Crystal  Space group  System  Method  Theoretical bandgap [eV]  lab value
Al2H8KTl  #65  -  DFT (PBEsol)  1.22  -
coloradoite (mercury telluride)  -  -  HSE06+D3(BJ)  0.00  band gap 0.0 eV (300 K)
zinc metastannate (ZnSnO3)  #72  -  PBE0@PBE  3.87  ZnSnO3 (R-3): optical gap 3.7 eV (at an unstated temperature, by optical absorption)
thallium gallium disulfide (TlGaS2)  -  ultrathin sheet, both in-plane lattice constants changed by +2%  HSE06@PBE  1.94  -
Cs4SnS4  P-43m  -  PW91  2.10  -
CdZnO2  R3m  +1% biaxial strain in the (11-20) plane, other dimensions held  PBE+D4  0.00  -
HfOSe  -  ultrathin sheet  DFT (PBEsol)  1.00  -
WMoAl10  P312  -1.5% uniaxial strain along [11-20]  DFT (PBE)  0.00  -
Ge5SiN8  I-4  -  PBE0@PBE  4.46  -
tungsten triselenide (WSe3)  #221  -  HSE06 hybrid DFT  0.00  -
H6Na3O7Ta  #146  (0001) plane strained biaxially by +0.8%  DFT (PBE)  4.32  -
MoO6W  -  ultrathin sheet, both in-plane lattice constants changed by +1%  rVV10  1.47  -